{"compound": "Ba2CoMoO6", "space_group": "Fm-3m", "method": "GGA-PBE", "D_calc [g/cm³]": 6.54, "ΔE vs. competing phases [meV/atom]": 58, "cohesive energy (E_coh) [eV/atom]": 5.59, "total density of states (TDOS) at EF [per eV per atom]": 0.41}
{"compound": "RaAu₂SnTe₄", "space_group": "I222", "method": "r2SCAN+rVV10", "D_calc [g/cm³]": 7.33, "ΔE vs. competing phases [meV/atom]": 25, "cohesive energy (E_coh) [eV/atom]": 3.44}
{"compound": "Bi₂SiO₅", "space_group": "Aem2", "system": "spin polarization neglected", "method": "r²SCAN", "D_calc [g/cm³]": 7.89, "cohesive energy (E_coh) [eV/atom]": 4.90}
{"compound": "Fe₂MnSn", "space_group": "Cmcm", "method": "r²SCAN", "volume [Å^3/atom]": 14.6}
{"compound": "MgMnSi₂O₆", "space_group": "C2/c", "method": "r2SCAN+U", "modulus of rigidity [GPa]": 64, "elastic modulus [GPa]": 161}
{"compound": "RbCa₂InBr₆", "space_group": "Amm2", "method": "an optimally tuned hybrid (PBE-based, with a spin-orbit correction)", "computed Eg^dir − Eg (optimally tuned hybrid) [eV]": 0.19}
{"compound": "Ta4MnB5", "space_group": "Cmcm", "system": "compare: mixture", "method": "RPBE", "RPBE band gap [eV]": 0.00}
{"compound": "HfO2", "space_group": "I4/mmm", "experimental value": "HfO2 (P21/c): volume 11.53 Å³/atom (diffraction)", "method": "r²SCAN", "volume [Å^3/atom]": 21.6}
{"compound": "NbO₂I", "space_group": "Pnma", "method": "r2SCAN+rVV10", "heat of formation [eV/atom]": -2.19}
{"compound": "BaCaMo₂O₈", "space_group": "I-4", "method": "HSE", "heat of formation [eV/atom]": -2.53}
{"compound": "Tl₂HfI₆", "space_group": "Fm-3m", "method": "HSEsol", "computed band gap [eV]": 2.62}
{"compound": "NaCl-type MnN", "method": "r2SCAN+rVV10", "D_calc [g/cm³]": 6.29, "cohesive energy (E_coh) [eV/atom]": 4.79, "total density of states (TDOS) at EF [per eV per atom]": 0.302}